DFT results

HSE06@PBE gives GaAlSb$_{2}$ in Pmc2$_{1}$ a theoretical smallest direct gap of 1.048 eV.
rVV10 predicts that beta-molybdenum diboride has a DOS near E$_{F}$ (about ±0.2 eV) of 0.324 states/eV per atom.
DFT (LDA) predicts that Ir (iridium) has a bulk modulus B of 402 GPa. When it is measured, the bulk modulus is 355 GPa.
rev-vdW-DF2 predicts that a sheet of WMoS3Se (remark: doubtful) has a CBM depth below vacuum of 4.4 eV.
SevenNet-0 (machine-learned potential) predicts that HfTa2Nb2N5 in I4mm (+1.5% biaxial strain in the (001) plane) has an average volume per atom of 11 A^3/atom.
DFT (r2SCAN) predicts that NbMo in Pm-3m has a crystal density of 9.395 g/cm3, an average nearest-neighbour interatomic distance of 2.788 angstrom, a length of lattice vector a of 3.220 angstrom and a minimum distance from Mo to any other atom of 2.788 angstrom.
DFT-PBE gives NbTaCr$_{2}$N$_{2}$ in P4mm (in the unit cell of NbWCr$_{2}$N$_{2}$) an isotropically averaged Drude plasma energy of 5.741 eV, a ħω_p,ab of 6.847 eV, a c-axis unscreened plasma energy of 2.259 eV, a mean ρ$_{0}$ × λ over crystal directions of 9.995 10⁻¹⁶ Ω m², a product of resistivity and electron mean free path in the ab plane of 7.182 10⁻¹⁶ Ω m² and a ρ$_{0}$ × λ (∥ c) of 46.19 10⁻¹⁶ Ω m².
HSE06@PBE gives strontiofluorite (strontium difluoride) a theoretical E$_{gap}$ of 9.1 eV.
r2SCAN+D4 predicts that wurtzite gallium monophosphide has an orientationally averaged effective hole mass (harmonic average) of 0.285 m₀. In the lab, GaP (zincblende, F-43m) shows a hole mass of 0.5 m_e (300 K).
rev-vdW-DF2 predicts that PbSnO$_{2}$Se in I4mm has a DOS near E$_{F}$ (about ±0.2 eV) of 0.415 states/eV per atom.
SevenNet-0 (machine-learned potential) predicts that Sn4Ge3C in P-43m has an average volume per atom of 26 A^3/atom.
CHGNet 0.3.0 (machine-learned potential) predicts that cubic perovskite lead metastannate has a v$_{L}$ (polycrystal) of 4.881 km/s, a transverse acoustic velocity v$_{T}$ in polycrystalline form of 2.507 km/s and a θ$_{D}$ from elastic constants of 346.4 K.